With PBEsol, we obtain for CdIn₂SiO₆ (R3) (R3 order with 38% unlike pairs) a volume of 11.2 Å³/atom. With PET-OMat-S (machine-learned potential), we obtain for CaScAl₆ (P4/mmm) (-1.5% biaxial strain in the (001) plane) an energy relative to the unstrained cell of 4.071 meV/atom and a mean in-plane stress, positive in tension of -2.449 GPa. Calculations on CuAl₃P₂Se₂ (P4̄m2) with ωB97X yield a theoretical band gap of 6.58 eV. With GLLB-SC, we obtain for α-cristobalite SiO₂ (P4₁2₁2) a mean electron effective mass of 0.58 m_e. Experimentally, SiO2 (amorphous) has an electron mass of 0.5 m_e (film, tunnelling effective mass, thermally grown thin oxide, Fowler-Nordheim tunnelling). With rVV10, we obtain for TiVSn2S8 (P-3m1) (-2.4% biaxial strain in the (0001) plane) a strain normal to the (0001) plane of 1.943 %. With r2SCAN, we obtain for Al₇PBi₂Sb₄ (R3m) a volume of 28.9 Å³/atom. With vdW-DF, we obtain for NaLi₅O₆ (R32) a theoretical smallest direct gap of 2.385 eV. With PBEsol, we obtain for Ba₃Co (Cmmm) a theoretical band gap of 0.00 eV. Calculations on MgCdRh₈Zn₄Sn₂ (I4/mmm) with PBEsol yield a density of states within about 0.4 eV of the Fermi level of 0.365 states/eV per atom, a shear modulus (Hill average) of 77.73 GPa, a Young's modulus (Hill average) of 204.1 GPa, an elastic constant C11 of 254.3 GPa, an elastic constant C12 of 150.3 GPa and an elastic constant C13 of 143.8 GPa. With LAK, we obtain for PdSn₄ (Ccce) (+2% uniaxial strain along [100]) (remark: doubtful) a density of states within about 0.2 eV of the Fermi level of 0.364 states/eV per atom. With PBEsol, we obtain for AlAuF₆ (R3̄) (remark: doubtful: a missing or small moment may come from starting with too little spin, or none) a formation energy of -2.07 eV/atom. With PBEsol, we obtain for Rh₄AuMg₃ (I4/mmm) a theoretical band gap of 0.00 eV. Calculations on CO₂ (Pbcn) with LDA yield a volume of 11.8 Å³/atom. Experimentally, CO2 (Pa-3) has a volume of 14.82 Å³/atom (150 K, diffraction). With rSCAN, we obtain for Ti₂TaNbCo₄Al₄ (Cm) a density of states within about 0.4 eV of the Fermi level of 0.624 states/eV per atom. Calculations on CsK₂RhO₂ (I4/mmm) (+3% biaxial strain in the (001) plane) with r2SCAN yield a volume of 24.6 Å³/atom. Calculations on GdAgSe₂ (I4₁md) (at 1.5 GPa) with PBEsol yield a net magnetic moment of 1.75 μB/atom. With r²SCAN50, we obtain for LiAlS2 (R3m) a theoretical band gap of 5.85 eV. With HSE06, we obtain for Pt4Zn3Al (I4/mmm) a density of states within about 0.2 eV of the Fermi level of 0.182 states/eV per atom, a shear modulus (Hill average) of 81.96 GPa, a Young's modulus (Hill average) of 215.2 GPa, an elastic constant C11 of 288.5 GPa, an elastic constant C12 of 158.0 GPa and an elastic constant C13 of 142.7 GPa. With LDA, we obtain for TiMn₂Te₆ (C2/m) (+4.5% shear strain between [010] and [001]) a net magnetic moment of 0.55 μB/atom. With revTPSS, we obtain for CuCdAlSe₃ (Cm) a mean electron effective mass of 0.09 m_e. With MACE-MPA-0 (machine-learned potential), we obtain for MoZr₂N (Immm) a volume of 16.8 Å³/atom. Calculations on Mg4IrPtAl2 (P-6m2) (+2% biaxial strain in the (0001) plane) with PBEsol (remark: doubtful) yield an energy relative to the unstrained cell of 9.429 meV/atom. With HSE06+D3(BJ), we obtain for C₆I₂N₄S₂ (P2₁/c) (at 6 GPa) a theoretical band gap of 0.78 eV. With PBEsol+DMFT, we obtain for FePt₆Ag (P4/mmm) a largest lasting moment of a d shell in the paramagnet of 2.892 μB and a largest instantaneous moment of a d shell of 3.040 μB. With PBEsol, we obtain for Cu₂MnSiSSe₃ (Cm) a largest spin moment on one atom of 4.031 μB and a median energy of the optical transitions of 3.937 eV. Calculations on MoRhCo6 (P4/mmm) with OFR2 yield a density of states within about 0.2 eV of the Fermi level of 1.104 states/eV per atom, a spin polarisation near the Fermi level of -32.58 % and a largest spin moment on one atom of 1.449 μB. Calculations on MoO₂ (Pa3̄) (+3.6% shear strain between [001] and [110]) with PBEsol yield a net magnetic moment of 0.61 μB/atom. Calculations on Ta₄NbFe (C2/m) with HSE06 yield a formation energy of 0.03 eV/atom. With r2SCAN, we obtain for AsOF (P4₁2₁2) a volume of 14.8 Å³/atom. With BLYP+D3(BJ), we obtain for Li₄Sr₄Bi₃Sb (I4mm) (remark: doubtful) a hole mass (harmonic mean over directions) of 0.201 m_e. Calculations on PdNi₂Si₂ (I4/mmm) (at 2 GPa) with v2-sregTM yield a density of states within about 0.2 eV of the Fermi level of 0.605 states/eV per atom. With r2SCAN, we obtain for tetragonal LaVO₄ a mean electron effective mass of 1.24 m_e.